cadmium zinc mercury sulfide (Cd₂ZnHgS₄) (Pc), periodic 2/2 multilayer by r²SCAN → volume 24.0 Å³/atom
uranium bismuth telluride (UBiTe) (P4/nmm) by MACE-MPA-0 (machine-learned potential) → volume 29.9 Å³/atom
U-Au-Sn compound UAuSn (P6₃/mmc) by MACE-MPA-0 (machine-learned potential) → volume 22.1 Å³/atom
Ti-Co-Ir compound Ti₂Co₃Ir₃ (R-3m), periodic 1/1 multilayer by SOGGA → volume 12.7 Å³/atom
Ag-Ru-Rh-Co compound AgRuRh₂Co₂ (Pmm2), periodic 1/1 multilayer by GGA-PBEsol → volume 13.2 Å³/atom
lead magnesium tin telluride (PbMgSnTe₃) (P3m1) by GGA-PBEsol → volume 30.2 Å³/atom
lanthanum sulfide (La₂S₃) (P2₁/m) by PET-OMat-S (machine-learned potential) → volume 27.2 Å³/atom; vs experiment: La2S3 (Pnma): volume = 25.78 Å³/atom (diffraction)
PTe₂Y₃ (P-3m1) by MACE-MPA-0 (machine-learned potential) → volume 26.9 Å³/atom
iron ruthenium nitride (FeRuN₄) (P2₁2₁2), periodic 2/2 multilayer by WC → volume 8.2 Å³/atom
3R-NbS₂ (R3m) by rev-vdW-DF2 → volume 19.4 Å³/atom
GaPO4 (I-4) by SevenNet-l3i5+D3(BJ) (machine-learned potential) → volume 14.7 Å³/atom; vs experiment: GaPO4 (P3121): volume = 12.60 Å³/atom (173 K, diffraction)
magnesium zinc oxide (MgZnO₂) (P3m1), periodic 2/2 multilayer by r²SCAN+rVV10 → volume 11.7 Å³/atom
barium calcium indium antimonide (Ba₂CaIn₂Sb₄) (C2/m) by r²SCAN → volume 34.5 Å³/atom
A15 Mo₃Si by HSE → volume 14.4 Å³/atom; vs experiment: volume = 14.64 Å³/atom (diffraction)
ZrNbVMn (Pmma), 2 + 2 superlattice by BEEF-vdW → volume 16.3 Å³/atom
aluminum telluride (AlTe) (P6₃/mmc) by DFT-LDA → volume 24.1 Å³/atom
VZnGa2 (I-4m2) by GGA-PBEsol → volume 14.1 Å³/atom
lanthanum cerium copper silicide (LaCeCu₂Si₂) (P-3m1), periodic 1/1 multilayer by GGA-PBEsol → volume 19.8 Å³/atom
Ti-W-Ru compound Ti₄WRu₃ (P4/mmm) by GGA-PBEsol → volume 14.5 Å³/atom
iron cobalt ruthenium germanide (FeCoRuGe) (R-3m), periodic 2/2 multilayer by GGA-PBEsol → volume 12.2 Å³/atom
calcium magnesium lead phosphide (CaMgPb₂P₄) (P222₁), periodic 2/2 multilayer by r²SCAN → volume 28.7 Å³/atom
iridium gallium silicide (IrGaSi) (P2/c), periodic 2/2 multilayer by PET-OMAD-S (machine-learned potential) → volume 15.2 Å³/atom
SmSc2Pd3 (P4/mmm) by MACE-MPA-0 (machine-learned potential) → volume 19.7 Å³/atom
Hf-Ni-Hg compound HfNi₄Hg (F-43m) by GGA-PBEsol → volume 13.0 Å³/atom